{"compound": "ordered Si0.5Sn0.5", "space_group": "P6_3mc", "method": "GW (G0W0 from PBE)", "calculated smallest direct gap [eV]": 0.572}
{"compound": "SiO2", "space_group": "P1", "system": "uniaxial strain ∥ [100]: +2%", "method": "B3LYP", "calculated smallest direct gap [eV]": 7.782, "experiment": "unstrained SiO2 (P42/mnm): optical gap = 8.75 eV (single crystal, 290 K, optical absorption threshold)"}
{"compound": "CdS2O7", "space_group": "P-1", "system": "at the lattice parameters of MgS2O7", "method": "HSE06 hybrid DFT", "calculated smallest direct gap [eV]": 6.702}
{"compound": "Sn2HgZnCu4Se6Te2", "space_group": "Cm", "system": "uniaxial strain ∥ [010]: -3%", "method": "HSE03", "calculated smallest direct gap [eV]": 0.194}
{"compound": "Sn2Cd3S3Se2", "space_group": "R3m", "method": "HSE06 hybrid DFT", "calculated smallest direct gap [eV]": 1.356}
{"compound": "C18H4Cl4N4S4", "space_group": "P-1", "system": "at 0.5 GPa", "method": "r2SCAN+D3(BJ)", "calculated smallest direct gap [eV]": 1.375}
{"compound": "SnSr2O4", "space_group": "P2_1/c", "method": "PBE0", "calculated smallest direct gap [eV]": 4.817, "experiment": "SnSr2O4 (Cmce): optical gap = 4.6 eV (roughly, at an unstated temperature, by optical absorption)"}
{"compound": "alpha-Al4SiC4", "system": "at 4.5 GPa", "method": "B1WC", "calculated smallest direct gap [eV]": 2.777, "experiment": "Al4SiC4 (hexagonal wurtzite-type Al4SiC4, P63mc) at ambient pressure: smallest direct gap = 3.2 eV (phase modulated spectroscopic ellipsometry)"}
{"compound": "In2Al3P2Sb3", "space_group": "Cm", "method": "HSE06 hybrid DFT", "calculated smallest direct gap [eV]": 1.493}
{"compound": "AlAg2NaF6", "space_group": "Fm-3m", "system": "at 1.5 GPa", "method": "DD-r2SCANH", "calculated smallest direct gap [eV]": 7.117}
{"compound": "CuPS3", "space_group": "P4_2/mnm", "system": "at 2 GPa", "method": "HSE06 hybrid DFT", "calculated smallest direct gap [eV]": 2.492, "hole mass (harmonic mean over directions) [m_e]": 1.216, "experiment": "CuPS3 (P42/mnm) at ambient pressure: band gap = 2.2 eV (298 K, UV-vis diffuse reflectance)"}
{"compound": "Li2MgZnF6", "space_group": "P4/mmm", "method": "r2SCAN+D4", "calculated smallest direct gap [eV]": 6.314}
{"compound": "wurtzite-derived BeSiN2", "system": "-1.5% biaxial strain in (010), no Poisson relaxation", "method": "DD-r2SCANH", "calculated smallest direct gap [eV]": 7.635}
{"compound": "Cs6OSe2", "space_group": "P-3m1", "system": "at 0.5 GPa", "method": "RS-DDH", "calculated smallest direct gap [eV]": 3.498}
{"compound": "Li2CdSiTe4", "space_group": "I-42m", "method": "HSE06 hybrid DFT", "calculated smallest direct gap [eV]": 2.117}
{"compound": "C4Cl3CoO4Pb", "space_group": "R3", "system": "at the lattice parameters of C4Cl3CoO4Sn", "method": "r2SCAN+D3(BJ)", "calculated smallest direct gap [eV]": 2.177}
{"compound": "CoAgRb2Cl6", "space_group": "P-3m1", "method": "TASK", "calculated smallest direct gap [eV]": 1.285}
{"compound": "Sn2MgBr6", "space_group": "C2/m", "method": "M06-SX", "calculated smallest direct gap [eV]": 3.902, "hole mass (harmonic mean over directions) [m_e]": 1.083}
{"compound": "Ga5As2Sb3", "space_group": "I-4m2", "system": "+0.8% uniaxial strain along [110]", "method": "evGW0@r2SCAN", "calculated smallest direct gap [eV]": 0.925}
{"compound": "C7H6N4Se", "space_group": "P-1", "method": "MVS", "calculated smallest direct gap [eV]": 2.056}
{"compound": "ICl3", "space_group": "P-1", "system": "at 1.5 GPa", "method": "r2SCAN+rVV10", "calculated smallest direct gap [eV]": 1.915}
{"compound": "Mg2SiO4", "space_group": "Cmc2_1", "method": "HSE06 hybrid DFT", "calculated smallest direct gap [eV]": 6.782, "experiment": "Mg2SiO4 (forsterite, olivine, Pnma): band gap = 8.8 eV (approximate)"}
{"compound": "Sn4PdNiOs2Ta4", "space_group": "I-4", "method": "HSE06 hybrid DFT", "calculated smallest direct gap [eV]": 1.270, "hole mass (harmonic mean over directions) [m_e]": 0.758}
{"compound": "51R-SiC", "space_group": "R3m", "system": "uniaxial strain ∥ [0001]: +1.2%", "method": "DFT-LDA", "calculated smallest direct gap [eV]": 3.050, "experiment": "unstrained SiC (cubic, F-43m): smallest direct gap = 6.0 eV (300 K)"}